Within r2SCAN+rVV10, Ba4PdAs2 [I-42d, #122] (temperature: 300) is found to have a c-axis lattice thermal conductivity at 300 K from the Boltzmann transport equation with r2SCAN of 1.10 W m⁻¹ K⁻¹.
Within r2SCAN+rVV10, KTlIn2Te4 [I422, #97] (temperature: 300) is found to have a c-axis lattice thermal conductivity at 300 K from the Boltzmann transport equation with r2SCAN of 1.15 W m⁻¹ K⁻¹.
ordered CdIn2SnAs0.5P3.5 [Cm, #8] (temperature: 300) was studied in r2SCAN+rVV10, where its c-axis lattice thermal conductivity at 300 K from the Boltzmann transport equation with r2SCAN equals 19.76 W m⁻¹ K⁻¹.
CuZnAuSiTe4 [I-4, #82] (temperature: 300) was studied in r²SCAN, where its c-axis lattice thermal conductivity at 300 K from the Boltzmann transport equation with r2SCAN equals 1.19 W m⁻¹ K⁻¹.
KTl6In7S14 [R-3, #148] (temperature: 300) was studied in r²SCAN, where its c-axis lattice thermal conductivity at 300 K from the Boltzmann transport equation with r2SCAN equals 0.61 W m⁻¹ K⁻¹.
Rb3TlNd4Te8 [R-3m] (temperature: 300) was studied in r2SCAN+rVV10, where its c-axis lattice thermal conductivity at 300 K from the Boltzmann transport equation with r2SCAN equals 0.90 W m⁻¹ K⁻¹.
chalcopyrite copper aluminum disulfide (temperature: 300) was studied in r²SCAN, where its c-axis lattice thermal conductivity at 300 K from the Boltzmann transport equation with r2SCAN equals 6.86 W m⁻¹ K⁻¹.
Be2PtS3 [P-4m2, #115] (temperature: 300) was studied in r²SCAN, where its c-axis lattice thermal conductivity at 300 K from the Boltzmann transport equation with r2SCAN equals 13.92 W m⁻¹ K⁻¹.
Within r2SCAN+rVV10, CuCdBeGaTe4 [I-4, #82] (temperature: 300) is found to have a c-axis lattice thermal conductivity at 300 K from the Boltzmann transport equation with r2SCAN of 6.65 W m⁻¹ K⁻¹.
MgZnO2 [R-3m] (temperature: 300, grain: 20) was studied in r²SCAN, where its c-axis lattice thermal conductivity at 300 K from the Boltzmann transport equation with r2SCAN equals 10.03 W m⁻¹ K⁻¹.
Within r²SCAN, Cs4BiSb3 [P21] (temperature: 300) is found to have a c-axis lattice thermal conductivity at 300 K from the Boltzmann transport equation with r2SCAN of 0.18 W m⁻¹ K⁻¹.
Within r²SCAN, Cs2PdC2 [P-3m1, #164] (temperature: 300) is found to have a c-axis lattice thermal conductivity at 300 K from the Boltzmann transport equation with r2SCAN of 11.43 W m⁻¹ K⁻¹.
Within r²SCAN, BaLa2Th(BO3)4 [P-1, #2] (temperature: 300) is found to have a c-axis lattice thermal conductivity at 300 K from the Boltzmann transport equation with r2SCAN of 1.13 W m⁻¹ K⁻¹.
Within r²SCAN, ZnAl2SiN4 [Pmn2_1, #31] (temperature: 300, grain: 20) is found to have a c-axis lattice thermal conductivity at 300 K from the Boltzmann transport equation with r2SCAN of 70.90 W m⁻¹ K⁻¹.
Ga4GeO4 [I-4, #82] (temperature: 300) was studied in r²SCAN, where its c-axis lattice thermal conductivity at 300 K from the Boltzmann transport equation with r2SCAN equals 17.46 W m⁻¹ K⁻¹.
Within r²SCAN, Al4GeAs2Se [I-4, #82] (temperature: 300) is found to have a c-axis lattice thermal conductivity at 300 K from the Boltzmann transport equation with r2SCAN of 34.87 W m⁻¹ K⁻¹ and a r2SCAN gain in phonon thermal conductivity at 300 K with all elements monoisotopic of 4.6 %.
Rb2ZnAlAs2Br [I-4m2] (temperature: 300) was studied in r²SCAN, where its c-axis lattice thermal conductivity at 300 K from the Boltzmann transport equation with r2SCAN equals 0.54 W m⁻¹ K⁻¹.
Within r2SCAN+rVV10, W2SiS6 [P-3m1, #164] (temperature: 300) is found to have a c-axis lattice thermal conductivity at 300 K from the Boltzmann transport equation with r2SCAN of 0.99 W m⁻¹ K⁻¹.
Within r²SCAN, ordered Sc0.25Ga0.75N [P6_3mc, #186] (temperature: 300) is found to have a c-axis lattice thermal conductivity at 300 K from the Boltzmann transport equation with r2SCAN of 62.11 W m⁻¹ K⁻¹.
Ba6Mg11F34 [P-1] (temperature: 300) was studied in r²SCAN, where its c-axis lattice thermal conductivity at 300 K from the Boltzmann transport equation with r2SCAN equals 1.82 W m⁻¹ K⁻¹.
Within r²SCAN, Dy2O2Se [P-3m1] (temperature: 300) is found to have a c-axis lattice thermal conductivity at 300 K from the Boltzmann transport equation with r2SCAN of 10.62 W m⁻¹ K⁻¹.
HfNiSi [F-43m, #216] (temperature: 300) was studied in r²SCAN, where its c-axis lattice thermal conductivity at 300 K from the Boltzmann transport equation with r2SCAN equals 29.96 W m⁻¹ K⁻¹.
zinc-blende GaP [F-43m] (temperature: 300) was studied in r2SCAN+rVV10, where its c-axis lattice thermal conductivity at 300 K from the Boltzmann transport equation with r2SCAN equals 107.25 W m⁻¹ K⁻¹. In experiments on it, the thermal conductivity is 0.8 W/(cm K).
BePd2S3 [P-4m2, #115] (temperature: 300) was studied in r²SCAN, where its c-axis lattice thermal conductivity at 300 K from the Boltzmann transport equation with r2SCAN equals 9.18 W m⁻¹ K⁻¹ and its r2SCAN gain in phonon thermal conductivity at 300 K with all elements monoisotopic equals 9.4 %.
SiC7 [P-43m, #215] (temperature: 300, grain: 20) was studied in r²SCAN, where its c-axis lattice thermal conductivity at 300 K from the Boltzmann transport equation with r2SCAN equals 269.71 W m⁻¹ K⁻¹.
Within r2SCAN+rVV10, Sc10O6Se9 [C2/m] (temperature: 300) is found to have a c-axis lattice thermal conductivity at 300 K from the Boltzmann transport equation with r2SCAN of 4.59 W m⁻¹ K⁻¹.
Within r²SCAN, cubic boron arsenide [F-43m, #216] (temperature: 300) is found to have a c-axis lattice thermal conductivity at 300 K from the Boltzmann transport equation with r2SCAN of 1415.01 W m⁻¹ K⁻¹ and a r2SCAN gain in phonon thermal conductivity at 300 K with all elements monoisotopic of 17.6 %. Experimentally, it has a thermal conductivity of 2400 W/(m K) (295 K, nanosecond TDTR with no transducer).
Zn2BiSb3 [P41] (temperature: 300) was studied in r²SCAN, where its c-axis lattice thermal conductivity at 300 K from the Boltzmann transport equation with r2SCAN equals 3.63 W m⁻¹ K⁻¹.
Within r²SCAN, Li2MgSiO4 [I-4] (temperature: 300) is found to have a c-axis lattice thermal conductivity at 300 K from the Boltzmann transport equation with r2SCAN of 21.81 W m⁻¹ K⁻¹.
scandium aluminate (ScAlO3) [R3m, #160] (temperature: 300, grain: 20) was studied in r²SCAN, where its c-axis lattice thermal conductivity at 300 K from the Boltzmann transport equation with r2SCAN equals 18.62 W m⁻¹ K⁻¹.
Within r²SCAN, ZrSn2O6 [Pnnm, #58] (temperature: 300) is found to have a c-axis lattice thermal conductivity at 300 K from the Boltzmann transport equation with r2SCAN of 37.55 W m⁻¹ K⁻¹.
La2O2Te [P-3m1] (temperature: 300) was studied in r²SCAN, where its c-axis lattice thermal conductivity at 300 K from the Boltzmann transport equation with r2SCAN equals 8.89 W m⁻¹ K⁻¹.